Computed values

Sn₂ZrO₆ (P4₂/mnm) (temperature: 300) was studied in r²SCAN, where its c-axis κ_lat at 300 K from first-principles Boltzmann transport (r²SCAN) equals 29.67 W/(m K).
Within the Bethe-Salpeter equation (on r²SCAN's bands), RbKNaAlH2F4 (P42/mmc) is found to have a lowest singlet exciton binding energy from the Bethe–Salpeter equation of 1.472 eV, a first bright exciton energy above S_1 of 0.000 meV, an energy of the first non-dark singlet exciton relative to the lowest singlet of 0.000 meV, a total oscillator strength of the lowest bright exciton of 5.24 per nm³, a lowest bright exciton oscillator strength for optimally polarised light of 15.7 per nm³ and an exciton singlet–triplet splitting of 929.8 meV.
Within r²SCAN, LuY2Au6 (I4/mmm) is found to have an average volume per atom of 20 A^3/atom.
Within Boltzmann equation in PET-MAD, on a structure that the potential relaxed and DFT didn't, Al₂O₃ (aluminum oxide) (C2/m) (temperature: 300) is found to have a relative coherence contribution to the lattice thermal conductivity at 300 K (BTE, machine-learned potential) of 1.22 %, a relative weight of the four-phonon channel in the scattering of phonons that carry heat, from MLIP-based Boltzmann transport at 300 K of 3.4 %, a κ-weighted median phonon MFP (MLIP, BTE, 300 K) of 44.2 nm, a lattice thermal conductivity along the a axis at 300 K from the Boltzmann transport equation with a machine learning interatomic potential of 25.71 W/(m K), a BTE-calculated LTC along the b axis at 300 K using a machine-learning force field (MLFF) of 45.49 W/(m K) and a MLIP-based BTE lattice thermal conductivity along c at 300 K of 36.67 W/(m K). In the lab, Al2O3 (R-3c) shows a thermal conductivity of 36.3 W/(m K) (in the basal plane, 295 K, beam-offset frequency-domain thermoreflectance). In the lab, Al2O3 (sapphire, R-3c) shows a thermal conductivity of 0.42 W/(cm K) (single crystal, along c).
Within r²SCAN+rVV10, BeNH (P-3m1) is found to have an enthalpy of formation of -0.8 eV atom⁻¹.
Within r²SCAN+D4, BF₁₃SOC₂ (P1) is found to have an enthalpy of formation of -2.1 eV atom⁻¹.
Be2GeO4 (P21/c) was studied in r²SCAN, at 300 K with vibrations, where its equilibrium volume at 300 K (r2SCAN + phonons) equals 9.56 A^3/atom.
Within PBEsol, with HSE06's band energies, CuBS2 (I-42d) (carriers: holes) is found to have a ρ_acoustic/ρ_total for holes, to the nearest 5% of 10 % and a hole density-of-states effective mass (HSE06 bands) of 0.80 m0.
The (010) surface of Cd2In4Sn2AsP7 (Cm) was studied in r²SCAN+rVV10, where its γ_surf equals 0.8 J m⁻².
Within r²SCAN, Cu₅NaCs₂Se₆ (P-4m2) is found to have an optical transmission window width above the lowest-energy plasmon of 0.00 eV, a width of the photon-energy interval showing hyperbolic behaviour of 0.00 eV, a C* (CIE L*C*h) of 32, a L* of 35, a CIE a* of 31 and a CIE 1976 colour parameter b* of -5.
Re₆Sr₄O₁₉ (I23) was studied in r²SCAN, quasi-harmonic to first order, where its direction-averaged linear expansion coefficient α_L(300 K) computed with the r2SCAN functional equals 4.8 ×10⁻⁶ K⁻¹, its r2SCAN average linear TEC in the range 300–1000 K equals 5.7 ×10⁻⁶ K⁻¹, its mode-averaged Grüneisen parameter at 300 K calculated with the r²SCAN functional equals 0.78 and its isochoric temperature derivative of pressure at 300 K from r2SCAN equals 1.85 MPa/K.
a (001)-oriented Th₄GeTeSe₂ surface (P4/mmm) was studied in r²SCAN+rVV10, where its γ_surf equals 0.9 J m⁻².
Zr₂O₃S (Pcca) was studied in r²SCAN, where its ρ_calc equals 5.82 g/cm3, its formation energy with respect to competing phases equals 36 meV atom⁻¹ and its cohesive energy E_c equals 7.04 eV atom⁻¹.
The (20-1) surface of Mn5FeAs4 (C2/m) was studied in r²SCAN, where its electron work function equals 4.2 eV.
Cu₅LiCs₂Se₆ (P4₂/nnm) was studied in r²SCAN, where its reflectivity difference ΔR between polarisations at λ = 555 nm equals 1 points.
Te₃SeO₈ (P-1) was studied in the Bethe-Salpeter equation (on r²SCAN's bands), where its lowest singlet exciton binding energy from the Bethe–Salpeter equation equals 0.454 eV, its exciton singlet–triplet splitting equals 230.3 meV, its lowest bright exciton oscillator strength for optimally polarised light equals 2.1 per nm³, its total oscillator strength of the lowest bright exciton equals 0.70 per nm³, its energy of the first non-dark singlet exciton relative to the lowest singlet equals 0.000 meV and its first bright exciton energy above S_1 equals 0.000 meV.